formula; symmetry; case; expt.; theory; remark; magnetic moment per atom [μB/atom]
MnCoAl2; P4/mmm, tetragonal; -; -; r²SCAN; doubtful; 0.4
LiSnVF6; P312; -; -; r²SCAN; -; 0.2
Fe2CoNiB4; Pm, monoclinic; (001) plane strained biaxially by -2%; -; GGA-PBE; -; 0.2
Zr2Cr3Ru; P6_3/mmc, hexagonal; -; -; GGA-PBE; -; 0.0
KCuVN2; P-4m2; -1.5% biaxial strain in the (001) plane; -; r²SCAN; doubtful; 0.2
FeNiB2; Amm2, orthorhombic; uniaxially strained by +2% along [010]; -; vdW-DF-C09; -; 0.2
FeCoPt; P3m1, trigonal; constrained to the FeCoNi lattice; -; GGA-PBE; -; 1.1
L12 Ni3Pt; -; -; "saturation moment per atom = 0.38 μB (Cu3Au type (L1_2), ordered, annealed, ordered; extrapolated to 0 K)"; GGA-PBEsol; -; 0.6
cubic spinel CuCr2O4; -; -; CuCr2O4 (tetragonally distorted normal spinel, I41/amd): saturation moment per atom = 0.071 μB (approximate value); LDA; -; 0.7
CrPtS4; P2/m, monoclinic; +3% biaxial strain in (100), no Poisson relaxation; -; vdW-DF-cx; -; 0.4
Ag2CoNiF7; C2/m, monoclinic; -; -; PBE+U; -; 0.4
TiVS3Se; P3m1; on the lattice of TiMoS3Se; -; PBE+D3(BJ); -; 0.1
PtFe3Mn4O12; P-1, triclinic; -; -; r²SCAN; -; 0.1
FeIrPd2; Fm-3m, cubic; -; -; BLYP; -; 0.9
CrS2; P-3m1; -; -; rev-vdW-DF2; -; 0.7
AgNiPO4; Pnma; -; -; r²SCAN; -; 0.0
Fe3Co3Si2; R3m; -; Fe1.5Co1.5Si (alloy, Fm-3m): saturation moment per atom = 1.405 μB (1.8 K, SQUID magnetometry); MS2; -; 1.4
LuYCo4; F-43m, cubic; in the ferromagnetic phase; -; GGA-PBEsol; -; 0.6
NdNiPdAl3; P6_3/mmc, hexagonal; (0001) plane strained biaxially by -0.5%; -; GGA-PBEsol; -; 0.5
MoV3Se8; C2/m, monoclinic; -; -; TPSS; -; 0.4
Hf9WCr3P; P63/mmc; -; -; GGA-PBE; -; 0.0
VSn2S6; -; 2D sheet; -; HSE; -; 0.1
AgCrGe2O6; C2/c; -; -; PBE+U; -; 0.3
CeB3C3; R3m, rhombohedral; -; -; GGA-PBE; -; 0.0